Q: What does revPBE give for spinel Y2CdSe4 (remark: doubtful: it includes the strain energy of another functional's geometry)?
A: The formation energy per atom is -1.52 eV per atom.

Task: estimate the GGA-PBE result for Cs2LiAlI6 (P4/mmm).
Answer: formation energy per atom -1.17 eV per atom

Q: What does GGA-PBEsol give for CSi2 (P-3m1) (+0.75% strain applied along the [11-20] axis)?
A: The lattice parameter a is 3.204 Å, the c-axis lattice parameter is 8.608 Å, the calculated density is 2.949 g/cm^3, the mean nearest-neighbour distance is 1.909 Å, the minimum first-shell distance around C is 1.893 Å and the largest C–ligand distance in the first coordination shell is 1.948 Å.

Experiment gives Ge (Fd-3m) a volume of 22.64 Å³/atom (298 K, diffraction).
Task: estimate the r2SCAN meta-GGA result for Ge.
Answer: atomic volume 22.9 A^3/atom

Task: estimate the GGA-PBEsol result for HfZr2TiN4 (Pmm2).
Answer: atomic volume 11.1 A^3/atom

Task: estimate the GGA-PBE result for a sheet of TiSeTe.
Answer: mean density of states in a window of roughly ±0.2 eV centred on E_F 0.428 states/eV per atom and mean in-plane stiffness (2D Young's modulus) 47.40 N/m

Q: What does PET-OMat-S (machine-learned potential) give for MnCoNi6 (P4/mmm)?
A: The K_0 is 181 GPa.

Task: estimate the GGA-PBEsol result for Na2LiSbO4 (P-6m2) (+1% biaxial strain in the (0001) plane) (remark: without LO-TO splitting).
Answer: maximum zone-center phonon frequency (no LO-TO splitting) 788 1/cm

Experimentally, unstrained As2S3 (phase not stated) has a smallest direct gap of 2.8 eV (single crystal, absorption).
Task: estimate the HSE06@PBE result for As2S3 (P-1) ([100] axis strained by -2.25%, remaining dimensions unchanged).
Answer: computed smallest valence-to-conduction band gap at the same k-point 2.595 eV

Q: What does GGA-PBEsol give for InNaO (P4/mmm) ((001) biaxial strain, ε = +2%)?
A: The computed band-gap energy is 0.00 eV.

Task: estimate the MACE-MPA-0 (machine-learned potential) result for tetragonal SrC2 (I4/mmm).
Answer: C44 1.82 GPa and Poisson's ratio (Voigt–Reuss–Hill average) 0.363

Task: estimate the GGA-PBEsol result for LuTaO4 (P-4m2) (pressure: 15 GPa).
Answer: ΔV/V_0 -6.396 %

Q: What does r2SCANh give for Mn4Se3Te (Pmm2) (-1.2% uniaxial strain along [100])?
A: The magnetic moment per atom is 0.00 μB per atom.

Q: What does GGA-PBEsol give for a sheet of AlVTe4 (biaxially strained in plane by -0.8%)?
A: The work function is 4.86 eV.

Task: estimate the GGA-PBEsol result for Sc2YN3 (I4/mmm).
Answer: mean density of states in a window of roughly ±0.2 eV centred on E_F 0.026 states/eV per atom

Task: estimate the GGA-PBE result for NaNbOH3 (P-1) (at 3 GPa).
Answer: lattice parameter a 4.857 Å, unit-cell parameter b 4.954 Å, c-axis lattice parameter 5.508 Å, calculated density 3.444 g/cm^3, mean nearest-neighbour distance 1.934 Å and minimum first-shell distance around Na 2.085 Å

Q: What does HSEsol give for Mg2CdZnO4 (P4/mmm)?
A: The computed band-gap energy is 1.75 eV.

Q: What does DFT-LDA give for a sheet of HfZrSeS3O2 (biaxially strained in plane by -1%) (remark: doubtful)?
A: The EA is 4.42 eV.

Task: estimate the HSE06@PBE result for InAlO3 (P63/mmc).
Answer: computed band-gap energy 4.04 eV

In the lab, unstrained NiF2 (tetragonal, P42/mnm) shows an ordered moment of 2 μB (for Ni, 23 K).
Q: What does PBE+U give for rutile NiF2 (P42/mnm) ((001) biaxial strain, ε = -2.4%)?
A: The maximum local spin moment is 1.869 Bohr magnetons, the total energy per atom referenced to zero strain is 7.775 meV per atom and the half-trace of the in-plane stress tensor (compression negative) is -4.266 GPa.

Task: estimate the PET-OMat-S (machine-learned potential) result for TiIrO3 (R3) (remark: without LO-TO splitting).
Answer: maximum zone-center phonon frequency (no LO-TO splitting) 534 1/cm

Q: What does GGA-PBE give for TiNb3Co8 (P-4m2) (-1.5% biaxial strain in the (001) plane, other dimensions held)?
A: The mean nearest-neighbour distance is 2.464 Å, the minimum first-shell distance around Ti is 2.739 Å and the largest Ti–ligand distance in the first coordination shell is 2.859 Å.

Task: estimate the r2SCAN meta-GGA result for NbHfO4 (Cmmm) (pressure: 8 GPa).
Answer: mean density of states in a window of roughly ±0.2 eV centred on E_F 0.414 states/eV per atom

Task: estimate the DFT-LDA result for Mg2CdZnS4 (P4/mmm) (remark: doubtful).
Answer: mean density of states in a window of roughly ±0.2 eV centred on E_F 0.067 states/eV per atom

Task: estimate the optB86b-vdW result for VTiCN (Cm).
Answer: mean density of states in a window of roughly ±0.4 eV centred on E_F 0.445 states/eV per atom

Task: estimate the GGA-PBE result for hexagonal CdSe (+3% strain applied along the [0001] axis) (remark: without LO-TO splitting).
Answer: maximum zone-center phonon frequency (no LO-TO splitting) 166 1/cm

Q: What does CHGNet 0.3.0 (machine-learned potential) give for half-Heusler LiZnN ((110) biaxial strain, ε = -0.8%) (remark: without LO-TO splitting)?
A: The maximum zone-center phonon frequency (no LO-TO splitting) is 393 1/cm.

Task: estimate the PET-OMAD-S (machine-learned potential) result for GaInAs2 (P3m1).
Answer: formation energy per atom -0.22 eV per atom

Q: What does AM05 give for L1₂-ordered AgPt3?
A: The mean density of states in a window of roughly ±0.4 eV centred on E_F is 0.859 states/eV per atom.

Q: What does PET-MAD-S 1.6 (machine-learned potential) give for KInHf2O6 (P4/mmm) (pressure: 2.5 GPa)?
A: The atomic volume is 13.4 A^3/atom.

In experiments on NbC (Fm-3m), the volume is 11.16 Å³/atom (diffraction).
Q: What does GGA-PBEsol give for rock-salt NbC?
A: The atomic volume is 11.0 A^3/atom.

Task: estimate the DFT-LDA result for Zr10SiAsSb6 (P-31m) (+2% uniaxial strain along [0001]).
Answer: average lateral strain -0.469 %